Simulation summary

Sr incorporated on the Ca sublattice (Sr_Ca) in tetragonal CaPdBN (P4/nmm) (sublattice concentration 1/16) was studied in HSE06, where its theoretical largest spacing between adjacent energy levels near the Fermi level equals 0.308 eV and its theoretical energy of the lowest unoccupied state relative to the highest occupied state equals 0.308 eV. In the lab, undoped AgInTe2 (I-42d) shows a band gap of 1.04 eV. Au incorporated on the In sublattice (Au_In) in chalcopyrite AgInTe₂ (sublattice concentration 1/8) was studied in r²SCAN, where its theoretical largest spacing between adjacent energy levels near the Fermi level equals 0.408 eV and its theoretical energy of the lowest unoccupied state relative to the highest occupied state equals 0.000 eV. Ta incorporated on the Nb sublattice (Ta_Nb) in rhombohedral LiNbO₂ (R3m) (sublattice concentration 1/13) was studied in DD-RSH-CAM, where its theoretical largest spacing between adjacent energy levels near the Fermi level equals 2.674 eV and its theoretical energy of the lowest unoccupied state relative to the highest occupied state equals 2.674 eV. Experimentally, undoped InSe (P-6m2) has a band gap of 1.31 eV (4 K, near-band-edge photoluminescence peak). Zn incorporated on the Se sublattice (Zn_Se) (site 1 of 2) in ε-InSe (sublattice concentration 1/16) was studied in rVV10, where its theoretical largest spacing between adjacent energy levels near the Fermi level equals 0.269 eV and its theoretical energy of the lowest unoccupied state relative to the highest occupied state equals 0.000 eV. Within r²SCAN, Sc incorporated on the Gd sublattice (Sc_Gd) in hexagonal GdCuO₂ (P6₃/mmc) (sublattice concentration 1/8) is found to have a theoretical largest spacing between adjacent energy levels near the Fermi level of 2.716 eV and a theoretical energy of the lowest unoccupied state relative to the highest occupied state of 2.716 eV. Experiment gives undoped GeS2 (phase not stated) a band gap of 3.4 eV. Within HSE06+D3(BJ), Pb incorporated on the Ge sublattice (Pb_Ge) in tetragonal GeS₂ (P4₂/nmc) (sublattice concentration 1/18) is found to have a theoretical largest spacing between adjacent energy levels near the Fermi level of 1.918 eV and a theoretical energy of the lowest unoccupied state relative to the highest occupied state of 1.918 eV. P substituting for O (next to 1 Ge and 1 Hf) in Sr3HfGe2O9 (P-3m1) (1 in 27) was studied in GGA-PBEsol (remark: doubtful), where its theoretical largest spacing between adjacent energy levels near the Fermi level equals 0.888 eV. When undoped Cu2ZnGeS4 (I-4) is measured, the band gap is 2.25 eV (single crystal, spectroscopic ellipsometry at room temperature). Ga incorporated on the Ge sublattice (Ga_Ge) in kesterite Cu₂ZnGeS₄ (I-4) (sublattice concentration 1/4) was studied in HSE06, where its theoretical largest spacing between adjacent energy levels near the Fermi level equals 1.905 eV and its theoretical energy of the lowest unoccupied state relative to the highest occupied state equals 0.000 eV. Within HSE06, a neutral O vacancy (4-fold site) in LiSc2TaO6 (R3) (70-atom cell) is found to have a theoretical largest spacing between adjacent energy levels near the Fermi level of 3.834 eV and a theoretical energy of the lowest unoccupied state relative to the highest occupied state of 2.124 eV. Within HSE06, a neutral Zn antisite on the Te site (Zn_Te) (site 3 of 3) in trigonal MgZn₅S₃Te₃ (P3m1) (36-atom supercell) is found to have a theoretical largest spacing between adjacent energy levels near the Fermi level of 0.253 eV, a theoretical energy of the lowest unoccupied state relative to the highest occupied state of 0.000 eV, a total spin moment per cell of 1.986 μB and a highest spin magnetic moment among all atomic sites of 0.234 μB. As measured, undoped SnO2 (P42/mnm) has a band gap of 3.5 eV (approximate). Ta incorporated on the Sn sublattice (Ta_Sn) in rutile SnO₂ (P4₂/mnm) (sublattice concentration 1/8) was studied in HSE06, where its theoretical largest spacing between adjacent energy levels near the Fermi level equals 3.032 eV and its theoretical energy of the lowest unoccupied state relative to the highest occupied state equals 0.000 eV. Y incorporated on the Sr sublattice (Y_Sr) (site 2 of 3) in monoclinic Sr₅CaO₆ (C2/m) (5% Y doping) was studied in BEEF-vdW, where its theoretical largest spacing between adjacent energy levels near the Fermi level equals 3.500 eV and its theoretical energy of the lowest unoccupied state relative to the highest occupied state equals 0.000 eV. Within r²SCAN, Br substituting for S in HgZn3S4 (P-43m) (1 in 16) is found to have a theoretical largest spacing between adjacent energy levels near the Fermi level of 1.654 eV and a theoretical energy of the lowest unoccupied state relative to the highest occupied state of 0.000 eV. Within B3LYP, triclinic Sr₂AlGeAs (P-1) is found to have a theoretical largest spacing between adjacent energy levels near the Fermi level of 0.973 eV and a theoretical energy of the lowest unoccupied state relative to the highest occupied state of 0.973 eV. Within GGA-PBEsol, N incorporated on the Se sublattice (N_Se) in rhombohedral Ag₃TeSe₃Br (R3m) (sublattice concentration 1/12) is found to have a theoretical largest spacing between adjacent energy levels near the Fermi level of 0.713 eV and a theoretical energy of the lowest unoccupied state relative to the highest occupied state of 0.000 eV. Within mBJ, Zn substituting for B in AgBGeO4 (I-4) (1 in 4) is found to have a theoretical largest spacing between adjacent energy levels near the Fermi level of 3.107 eV and a theoretical energy of the lowest unoccupied state relative to the highest occupied state of 0.000 eV. Within DD-RSH-CAM, Pd incorporated on the Y sublattice (Pd_Y) in triclinic Y₂C₃N₆ (P-1) (sublattice concentration 1/6) (remark: doubtful: a hybrid seldom loses a moment, so this one has probably kept a false state from its start) is found to have a theoretical largest spacing between adjacent energy levels near the Fermi level of 1.528 eV, a theoretical energy of the lowest unoccupied state relative to the highest occupied state of 0.000 eV, a total spin moment per cell of 0.000 μB and a highest spin magnetic moment among all atomic sites of 0.000 μB. trigonal La₂YLu₃O₉ (P3m1) was studied in HSE03, where its theoretical largest spacing between adjacent energy levels near the Fermi level equals 5.156 eV and its theoretical energy of the lowest unoccupied state relative to the highest occupied state equals 5.156 eV. Cl incorporated on the I sublattice (Cl_I) in a sheet of Au₂BrI (sublattice concentration 1/9) was studied in HSE06, where its theoretical largest spacing between adjacent energy levels near the Fermi level equals 2.987 eV and its theoretical energy of the lowest unoccupied state relative to the highest occupied state equals 2.987 eV. Experiment gives undoped SnI2O6F2 (P21) a band gap of 4.08 eV. Within RS-DDH, a neutral F monovacancy (V_F) (site 2 of 2) in monoclinic SnI₂O₆F₂ (P2₁) (44-atom supercell) is found to have a theoretical largest spacing between adjacent energy levels near the Fermi level of 2.216 eV, a theoretical energy of the lowest unoccupied state relative to the highest occupied state of 2.100 eV, a total spin moment per cell of 1 μB and a highest spin magnetic moment among all atomic sites of 0.147 μB. Within HISS+SOC, Pb6SnS7 (Immm) is found to have a theoretical largest spacing between adjacent energy levels near the Fermi level of 0.311 eV and a theoretical energy of the lowest unoccupied state relative to the highest occupied state of 0.311 eV. trigonal Cs₂LiMnH₆ (P-3m1) was studied in TASK (remark: doubtful: the moment doesn't fit the electron count, so bands are partly filled on this k-mesh), where its theoretical largest spacing between adjacent energy levels near the Fermi level equals 3.709 eV and its theoretical energy of the lowest unoccupied state relative to the highest occupied state equals 0.000 eV. As measured, PbSeO4 (P21/c) has a band gap of 4.3 eV (powder, diffuse reflectance). Within HSEsol, monazite-type PbSeO₄ is found to have a theoretical largest spacing between adjacent energy levels near the Fermi level of 5.017 eV and a theoretical energy of the lowest unoccupied state relative to the highest occupied state of 5.017 eV. Within LC-ωPBE, Ga incorporated on the Be sublattice (Ga_Be) in monoclinic SrBeF₄ (P2₁/c) (sublattice concentration 1/8) (remark: doubtful) is found to have a theoretical largest spacing between adjacent energy levels near the Fermi level of 8.143 eV. Within PBEsol+D3(BJ), Cl incorporated on the O sublattice (Cl_O) in a sheet of TeO₃ (sublattice concentration 1/24) (remark: doubtful: the moment doesn't fit the electron count, so bands are partly filled on this k-mesh) is found to have a theoretical largest spacing between adjacent energy levels near the Fermi level of 2.296 eV and a theoretical energy of the lowest unoccupied state relative to the highest occupied state of 0.000 eV. trigonal Mg₃Cd₂HgTe₆ (P3m1) was studied in DSH, where its theoretical largest spacing between adjacent energy levels near the Fermi level equals 1.796 eV and its theoretical energy of the lowest unoccupied state relative to the highest occupied state equals 1.796 eV. Within AM05, Ca2Bi2O7 (Imma) is found to have a theoretical largest spacing between adjacent energy levels near the Fermi level of 0.589 eV and a theoretical energy of the lowest unoccupied state relative to the highest occupied state of 0.589 eV. rhombohedral In₃Ga₄As₇ (R3) was studied in PBE0-1/3, where its theoretical largest spacing between adjacent energy levels near the Fermi level equals 2.207 eV and its theoretical energy of the lowest unoccupied state relative to the highest occupied state equals 2.207 eV. Experimentally, ZnTiO3 (R-3) has a band gap of 3.1 eV. Within mBJ, ilmenite-type ZnTiO₃ is found to have a theoretical largest spacing between adjacent energy levels near the Fermi level of 3.893 eV and a theoretical energy of the lowest unoccupied state relative to the highest occupied state of 3.893 eV. Within HSE06, Bi incorporated on the Sb sublattice (Bi_Sb) (site 1 of 4) in monoclinic Ge₂Sb₄SeTe₇ (Cm) (sublattice concentration 1/12) is found to have a theoretical largest spacing between adjacent energy levels near the Fermi level of 0.211 eV and a theoretical energy of the lowest unoccupied state relative to the highest occupied state of 0.211 eV. rhombohedral Na₂TiTeO₆ (R3) was studied in r²SCAN+D3(BJ), where its theoretical largest spacing between adjacent energy levels near the Fermi level equals 3.264 eV and its theoretical energy of the lowest unoccupied state relative to the highest occupied state equals 3.264 eV. In the lab, undoped WO3 (phase not stated) shows a band gap of 2.8 eV (indirect, approximate). Bi incorporated on the W sublattice (Bi_W) in tetragonal WO₃ (P-42₁m) (sublattice concentration 1/8) was studied in GGA-PBEsol, where its theoretical largest spacing between adjacent energy levels near the Fermi level equals 1.339 eV and its theoretical energy of the lowest unoccupied state relative to the highest occupied state equals 0.000 eV.